Computed values

| Formula | Symmetry | System | Functional | Average volume per atom [A^3/atom] | experiment |
|---|---|---|---|---|---|
| Ba2Sr2Nb3O10 | I4/mmm | - | r2SCAN+rVV10 | 14.0 | - |
| TlYTe2 | P-3m1 | - | r2SCAN+rVV10 | 34.7 | - |
| AcRu2Si2 | I4/mmm | - | PBE | 19.0 | - |
| HgBrCl | Pmmn | - | HSE06+D3 | 29.7 | - |
| CsLi2Pt6 | P-62m | - | PBE | 22.1 | - |
| ZrSBr | I-4m2 | no spin | r2SCAN | 25.9 | - |
| TaS2I2 | C2/m | - | HSE06+D3 | 26.8 | - |
| TaOF3 | Immm | - | r2SCAN | 13.0 | - |
| LiPtSn2 | Fm-3m | - | r2SCAN | 18.9 | - |
| K3PO4 | Pnma | - | r2SCAN | 16.8 | - |
| K3BP2 | Immm | - | r2SCAN+rVV10 | 28.9 | K3BP2 (C2/c): volume 29.20 Å³/atom (diffraction) |
| ZrVP | Pnma | - | r2SCAN+rVV10 | 15.2 | volume 15.39 Å³/atom (diffraction) |
| ZnIn2S4 | I-4 | - | r2SCAN+rVV10 | 23.6 | ZnIn2S4 (R3m): volume 22.65 Å³/atom (diffraction) |
| ottemannite Sn2S3 | Pnma | - | HSE06+D3 | 22.3 | volume 23.34 Å³/atom (diffraction) |
| YSbO4 | I41/a | - | r2SCAN | 12.6 | - |
| Sr(HSeO3)2 | P-1 | - | r2SCAN+rVV10 | 13.4 | - |